tetragonal Ca-Y-Ti-Pt compound CaYTiPt₂ (I4̄m2, no. 119), lattice parameters set to CaScTiPt₂ values | r2SCAN | mean distance to the closest neighbouring atom: 2.746 Å | mean Y-site bond distance (CN = 4): 2.643 Å
trigonal Zr₂HfS₂Se₄ (P3m1, no. 156), +1.5% (0001) biaxial strain | PET-OMAD-S+D3(BJ) (machine-learned potential) | mean atomic volume: 22.3 A^3/atom
γ-CuTi, +3% (110) biaxial strain | EAM (force field) (remark: without LO-TO splitting) | ω_max(Γ): 253 cm⁻¹
trigonal SnSrSO₆ (P312, no. 149) | PET-OMat-S (machine-learned potential) (remark: without LO-TO splitting) | ω_max(Γ): 709 cm⁻¹
chalcopyrite magnesium germanium phosphide | HISS | computed minimum direct energy gap: 2.377 eV [lab value: MgGeP2 (sphalerite, F-43m): band gap 2.0 eV]
hexagonal iron telluride (P6₃/mmc, no. 194), lattice parameters set to PdTe values | r2SCAN-L | computed band gap: 0.00 eV
monoclinic Ge₂BiGaSe₅ (Cm, no. 8) | evGW0@r2SCAN | computed minimum direct energy gap: 1.296 eV
cubic barium tantalum manganese oxide Ba₂TaMnO₆ (Fm3̄m, no. 225) | PBEsol (remark: not the ground state) | N(E) within ~0.2 eV of EF: 0.183 states/eV per atom | spin polarisation in the vicinity of the Fermi level: 95.87 % | largest on-site spin moment: 3.412 μ_B
tetragonal cesium indium iodide CsIn₄I₅ (I4/m, no. 87) | PBEsol | ΔHf: -0.76 eV/atom
Cu2HgSiSeS2Te (Cm), -0.5% uniaxial strain along [100] | r2SCAN | computed minimum direct energy gap: 0.549 eV
GaNbO4 (Cmcm) | LC-ωPBE | computed band gap: 10.82 eV
cubic Pd-In compound PdIn₂ (Fm3̄m, no. 225) | LAK | ΔHf: -0.42 eV/atom
tetragonal TlLi₂AsO₄ (I4̄2m, no. 121) | r2SCAN+D4 | mean atomic volume: 13.2 A^3/atom
tetragonal V-Cr-Ni compound V₄CrNi (P4/mmm, no. 123) | HSEsol | computed band gap: 0.00 eV
hexagonal cesium iridium telluride CsIrTe₂ (P6₃/mmc, no. 194) | SOGGA11 | computed band gap: 1.00 eV
tetragonal lanthanum hafnium tantalum oxide LaHfTaO₆ (P4₂nm, no. 102) | PBEsol | lowest optical phonon frequency at Γ (imaginary shown as negative): -41.86 cm⁻¹ | mean high-frequency relative permittivity: 4.940 | mean long-wavelength refractive index: 2.223 | birefringence Δn (ne − no): 0.058
tetragonal cesium sodium oxide CsNaO (P4/nmm, no. 129) | PBEsol | bulk modulus B0: 17 GPa
cubic La-Sc-Cu compound LaScCu₂ (Fm3̄m, no. 225) | TPSS (remark: doubtful) | ⟨vF⟩: 2.856 10⁵ m/s
rhombohedral B₂Ga₂Al₃P₇ (R3m, no. 160) | r2SCAN | hole effective mass (harmonic mean over directions): 0.292 m₀
O1-nickel dioxide | r2SCAN+D3(BJ) | lattice parameter a: 2.780 Å | lattice constant c: 4.351 Å | calculated density: 5.170 g/cm3 | mean distance to the closest neighbouring atom: 1.861 Å | shortest O nearest-neighbour distance: 1.861 Å | longest O bond length in the first coordination shell: 1.861 Å
trigonal cesium lead bismuth bromide CsPbBiBr₆ (P312, no. 149), lattice parameters set to CsPbBiCl₆ values | r2SCAN | mean distance to the closest neighbouring atom: 2.934 Å | mean Br-site bond distance (CN = 2): 2.916 Å
cubic Mg-Pt-Pd-Al compound MgPtPdAl (F4̄3m, no. 216) | HSE06 (remark: without LO-TO splitting) | ω_max(Γ): 313 cm⁻¹
Mo (Im-3m), -0.8% biaxial strain in the (111) plane | HSE06 | N(E) within ~0.2 eV of EF: 0.441 states/eV per atom | ⟨vF⟩: 9.792 10⁵ m/s
orthorhombic potassium platinum sulfide K₂PtS₂ (Cmc2₁, no. 36), P = 1 GPa | vdW-DF3-opt1 | mean atomic volume: 23.4 A^3/atom [lab value: K2PtS2 (Immm) at ambient pressure: volume 23.82 Å³/atom (diffraction)]